DFT results

MACE-MPA-0+D3(BJ) (machine-learned potential) predicts that AuInO6P2 (C2) has an average volume per atom of 15 Å3/atom.

EAM (force field) gives FePdPt2 (P4/mmm) (remark: not the ground state) an elastic stiffness constant C44 of 100.4 GPa, a VRH Poisson's ratio of 0.370, a polycrystalline longitudinal elastic wave velocity v_l of 4.657 km/s, a speed of sound (shear waves, polycrystal) of 2.114 km/s and a Debye temperature from elastic wave velocities of 295.3 K.

DFT (r2SCAN) predicts that Mo3S3Se5W (P3m1) has a computed smallest valence-to-conduction band gap at the same k-point of 0.540 eV.

PET-OMat-S (machine-learned potential) predicts that BiEu3P (P-6m2) has an average volume per atom of 40 Å3/atom.

DFT (PBEsol) predicts that WAs2 (P6222) has a density of states within about 0.2 eV of the Fermi energy of 0.509 states/eV per atom.

DFT (PBEsol) predicts that MoFeB2 (Pmc21) (+2% biaxial strain in the (100) plane, other dimensions held) has a magnetic moment of 0.4 μB/atom.

Tersoff (force field) gives CSi3 (R3m) (-4.5% uniaxial strain along [1-100]) an average volume per atom of 14 Å3/atom.

PBE+D3(BJ) predicts that Hf2S5TeZr (P3m1) (+1.6% biaxial strain in the (0001) plane) has a unit-cell edge length a of 3.698 Å, a length of lattice vector c of 17.61 Å, a volumetric mass density of 5.859 g/cc, an average nearest-neighbor distance ⟨d_NN⟩ of 2.589 Å, a minimum distance from S to its nearest neighbors of 2.515 Å and a largest S–ligand distance in the first coordination shell of 2.579 Å.

DFT (PBE) gives Al2Mo (I4/mmm) an average volume per atom of 15 Å3/atom.

DFT (PBEsol) predicts that BaCaHf2O6 (I-42m) has a volumetric mass density of 7.752 g/cc, an average nearest-neighbor distance ⟨d_NN⟩ of 2.179 Å, a unit-cell edge length a of 5.710 Å, a length of lattice vector c of 8.284 Å and a Hf-site bond length averaged over the 6 nearest neighbours of 2.073 Å.

DFT (PBEsol) predicts that ordered Mg0.75Cd0.25O (C2/m) has a volumetric mass density of 5.004 g/cc, an average nearest-neighbor distance ⟨d_NN⟩ of 2.115 Å, a unit-cell edge length a of 10.23 Å, a unit-cell parameter b of 3.066 Å, a length of lattice vector c of 5.359 Å and an angle between the a and c axes of the conventional cell of 100.2 deg.

PBE+D3(BJ) gives Bi2S3Sb2Te3 (R3m) (remark: without LO-TO splitting) a highest Γ-point phonon frequency of 240 cm⁻¹.

WC gives orthorhombic Cu2GeSe3 (Imm2) (+0.5% biaxial strain in the (001) plane) a density of states within about 0.2 eV of the Fermi energy of 0.158 states/eV per atom.

DFT-LDA predicts that CdS (P-6m2) (remark: doubtful: it includes the strain energy of another functional's geometry) has an energy difference ΔE with respect to the zincblende phase of 291.7 meV per atom.

DFT (r2SCAN) gives STa2Te7W2 (Cm) (remark: doubtful: it includes the strain energy of another functional's geometry) a formation enthalpy of -0.3 eV/atom.

GFN1-xTB (tight binding) predicts that As5Ga5InP (Cm) has an average volume per atom of 24 Å3/atom.

SevenNet-l3i5 (machine-learned potential) predicts that GeHfO4 (Cmmm) (-2.4% uniaxial strain along [001]) has an average volume per atom of 11 Å3/atom. When unstrained GeHfO4 (I41/a) is measured, the volume is 10.34 Å³/atom (diffraction).

SevenNet-l3i5+D3(BJ) (machine-learned potential) gives ordered Ga0.5Al0.5N (P3m1) a relative energy vs. the Pmn21 polymorph of 1.03 meV per atom.

HSEsol gives VNbO4 (Cmmm) a max. atomic spin moment m_s of 1.843 μ_B.

MACE-MPA-0 (machine-learned potential) predicts that NbO6Pb2Zr (R3m) has a lowest Γ-point phonon frequency excluding acoustic modes (imaginary reported as negative) of 41.73 cm⁻¹.

MEAM (force field) predicts that CaF2-type Al2Pt (+1% biaxial strain in the (001) plane) has a strain energy per atom of -1.909 meV per atom and a mean in-plane normal stress in the tension-positive convention of -1.174 GPa.

MACE-MPA-0 (machine-learned potential) predicts that HfS4Sn (P-4m2) has an elastic stiffness constant C11 of 59.26 GPa, an elastic stiffness constant C12 of 114.4 GPa, an elastic stiffness constant C13 of 29.23 GPa, an elastic stiffness constant C33 of 43.91 GPa and an elastic stiffness constant C44 of -34.99 GPa.

SevenNet-l3i5+D3(BJ) (machine-learned potential) gives AsCs2SeY (P-6m2) (+1% biaxial strain in the (0001) plane) a strain energy per atom of 1.977 meV per atom and a mean in-plane normal stress in the tension-positive convention of 0.704 GPa.

DFT (r2SCAN) predicts that Mg2O6SiZr (R3) (remark: doubtful: it includes the strain energy of another functional's geometry) has a formation enthalpy of -3.2 eV/atom.